Simulation summary

SnSSe in P2/m, +3% axial strain in the [001] direction
functional: B3LYP
calculated direct band gap: 1.939 eV

ordered W$_{0.5}$Mo$_{0.5}$Te$_2$ in P-3m1
functional: HSE06@PBE
calculated direct band gap: 1.452 eV

PbBaZr2O6 in P4/mmm, +1% uniaxial strain along [100]
functional: r2SCAN meta-GGA
strain energy per atom: 1.113 meV atom⁻¹
σ (uniaxial, tension positive): 2.647 GPa

Co$_3$GeSi$_2$ in Cmmm, -1% (010) biaxial strain
functional: PET-OMat-S (machine-learned potential)
strain energy per atom: 1.325 meV atom⁻¹
mean biaxial stress (tension positive): -1.923 GPa

Co$_2$Pd in P-3m1
functional: MEAM (force field)
remark: without LO-TO splitting
top zone-centre optical mode: 303 cm-1

Nb$_2$O$_5$ in I4/mmm
functional: DFT (PBEsol)
volume per atom: 18.8 Å³ per atom
experiment: Nb2O5 (C2/c): volume = 11.91 Å³/atom (diffraction)

Ca$_3$PbF$_8$ in Cmmm, -1.5% (001) biaxial strain
functional: DFT (PBE)
maximum distance from Pb to its first-shell neighbors: 2.522 Å
strain perpendicular to the (001) plane: 1.551 %

ordered Sc$_{0.25}$Al$_{0.75}$N in Pmm2
functional: DFT (PBE)
volume per atom: 11.6 Å³ per atom

La$_2$ScAlO$_6$ in P4/mmm, at a pressure of 5 GPa
functional: DFT (PBEsol)
volume per atom: 11.6 Å³ per atom

AuCr2FeO4 in C2/m
functional: DFT (PBE)
net magnetization: 1.12 μB/atom

LiTlCl$_3$ in Fm-3m
functional: r2SCAN meta-GGA
formation enthalpy: -1.06 eV/atom

GdYN$_2$ in P-6m2
functional: DFT (PBEsol)
Hill-averaged shear modulus G$_H$: 47.36 GPa
aggregate Young's modulus Y (VRH): 127.2 GPa
elastic tensor component C$_{11}$: 175.2 GPa
elastic tensor component C$_{12}$: 143.7 GPa
elastic tensor component C$_{13}$: 71.93 GPa
elastic tensor component C$_{33}$: 287.3 GPa